Simulation summary

We ran DFT (r2SCAN) on trigonal RbCrF3 in P3121, #152 and found that its crystallographic density Dx is 4.27 g/cm^3, its energy relative to the most stable decomposition products is 56 meV per atom and its E_coh is 4.25 eV/atom.
We ran r²SCAN+U on tetragonal MnTi2O4 in P41, #76 and found that its maximum local moment m_max is 4.02 μ_B, its spontaneous magnetization is 0.43 T and its ferromagnetic stabilization energy relative to the lowest competing magnetic order is -23 meV per magnetic atom.
When tetragonal TaMoN in P4/nmm, #129 is calculated with r²SCAN+rVV10, the V/N is 12.2 Å³ per atom. Experiment gives it a volume of 12.34 Å³/atom (diffraction).
We ran r²SCAN+U on rhombohedral YSbO3 in R-3, #148 and found that its V/N is 19.0 Å³ per atom.
When triclinic Ti7F27 in P1, #1 is calculated with r²SCAN+U, the formation enthalpy is -3.57 eV/atom.
When monoclinic Si2NHCl6 in Cm, #8 is calculated with r²SCAN+D4, the total magnetic moment per atom is 0.00 Bohr magnetons per atom.
We ran DFT (r2SCAN) on rhombohedral Li5Mg3MoO8F in R3, #146 and found that its G-modulus is 59 GPa and its Young's modulus E is 146 GPa.
We ran r²SCAN+U on rhombohedral nickelic oxide (Ni2O3) in R-3c, #167 and found that its maximum local moment m_max is 2.07 μ_B and its spontaneous magnetization is 1.45 T.
When tetragonal CsMgP in P4/nmm, #129 is calculated with hybrid DFT (HSE06), the total magnetic moment per atom is 0.00 Bohr magnetons per atom.
We ran hybrid DFT (HSE06) on La2NiCoO6 in R-3 and found that its maximum local moment m_max is 1.63 μ_B, its spontaneous magnetization is 0.31 T and its ferromagnetic stabilization energy relative to the lowest competing magnetic order is 25 meV per magnetic atom.
We ran DFT (r2SCAN) on orthorhombic Al2O2BrCl in Pmm2, #25 and found that its formation enthalpy is -2.48 eV/atom.
We ran DFT (r2SCAN) on monoclinic Cs2KOF in C2/m, #12 and found that its formation enthalpy is -1.80 eV/atom.
When monoclinic Cs3YO3 in C2/m, #12 is calculated with DFT (r2SCAN), the V/N is 27.0 Å³ per atom.
When tetragonal Ca4YSbAs2 in I4/mcm, #140 is calculated with DFT-PBE, the formation enthalpy is -1.04 eV/atom.
We ran DFT (LDA) on orthorhombic MoPt2 in Immm, #71 and found that its spin-fluctuation repulsion parameter μₛ is 0.09.
We ran r²SCAN+U on monoclinic iron(II) orthophosphate (Fe3(PO4)2) in P21/c, #14 and found that its computed lowest direct bandgap is 3.13 eV.